First-principles data

Q: What does HSE06 give for a (110)-oriented slab of HgSe (roughly 9 Å in thickness, outermost Se sites occupied by S)?
A: The electron affinity is 4.7 eV.

Q: What does PBE give for ordered Hf0.75Ti0.25N [Pm-3m]?
A: The unit-cell parameter a is 4.479 Å, the ρ is 11.81 g cm⁻³, the average nearest-neighbor distance ⟨d_NN⟩ is 2.240 Å and the mean separation ⟨d⟩ between titanium and its 6 closest neighbors is 2.240 Å.

Task: estimate the r2SCAN result for a (110)-oriented slab of NiPd (thickness ≈ 9 Å, indexed as {100} in the underlying cubic cell, Pt substituted for the outermost Pd).
Answer: density of states within about 0.2 eV of the Fermi energy 1.135 states/eV per atom, degree of spin polarisation around E_F -75.52 % and maximum atom-resolved spin moment 1.056 μ_B

In experiments on MgAu (Pm-3m), the volume is 17.31 Å³/atom (diffraction).
Task: estimate the LDA result for B2 MgAu [Pm-3m].
Answer: V/N 17 Å³ per atom

Q: What does PBEsol give for a Mo-on-Ta substitution in NbTaO5 [Pmc2_1] (1 in every 4 substituted)?
A: The net spin magnetization integrated over the cell is 0.940 μ_B and the maximum atom-resolved spin moment is 0.512 μ_B.

Task: estimate the PBE result for a neutral Cl vacancy in Ca3PCl3 [Pm-3m] (28-atom cell).
Answer: maximum atom-resolved spin moment 0.034 μ_B

Task: estimate the PET-OMat-S (machine-learned potential) result for a neutral missing Ag atom in In2CuAgS4 [I-4] (32-atom cell, chemical potentials of the pure elements).
Answer: defect formation energy 0.6 eV

Q: What does PBE give for a La-on-Ta substitution in WTaS4 [P-6m2] (1 in every 4 substituted)?
A: The density of states within about 0.4 eV of the Fermi energy is 0.289 states/eV per atom.

Q: What does r2SCAN+rVV10 give for AlIn5As4P2 [Pmm2]?
A: The computed largest energy gap near the Fermi level is 0.653 eV and the computed E_gap (HOMO-LUMO) is 0.653 eV.

Task: estimate the PBEsol result for Ge3C [R3m] (remark: doubtful: it includes the strain energy of another functional's geometry).
Answer: ΔE_f 0.6 eV per atom

Q: What does PBE give for Sn2ZrHfPb4O12 [Amm2]?
A: The ΔE_f is -1.9 eV per atom.

As measured, ZnSe2 (Pa-3) has a = 6.29 Å (pyrite, synthesized under high pressure).
Task: estimate the PBEsol result for pyrite-type ZnSe2.
Answer: unit-cell parameter a 6.233 Å, ρ 6.124 g cm⁻³, average nearest-neighbor distance ⟨d_NN⟩ 2.458 Å and smallest interatomic separation 2.379 Å

Q: What does PBE give for a Br-on-Te substitution (site 1 of 6) in a sheet of BiSb3Te6 (1 in every 12 substituted)?
A: The unit-cell parameter a is 4.409 Å, the lattice parameter b is 7.527 Å, the geometric thickness (center to center of the outermost atoms) is 7.391 Å, the average nearest-neighbor distance at the 3-coordinate dopant site is 3.072 Å and the relative change in area per atom is 2.188 %.

Task: estimate the r2SCAN result for the (100) facet of marcasite-type CuSe2 (d_slab = 12.7 Å).
Answer: density of states within about 0.2 eV of the Fermi energy 0.507 states/eV per atom

Task: estimate the r2SCAN result for an isolated sheet of ReAgLiI6 [R3] (1L nanosheet).
Answer: electron affinity 4.9 eV

Q: What does r2SCAN give for Nb2Ta2Sr4BaO15 [P3m1]?
A: The CBM effective mass is 0.84 m_0.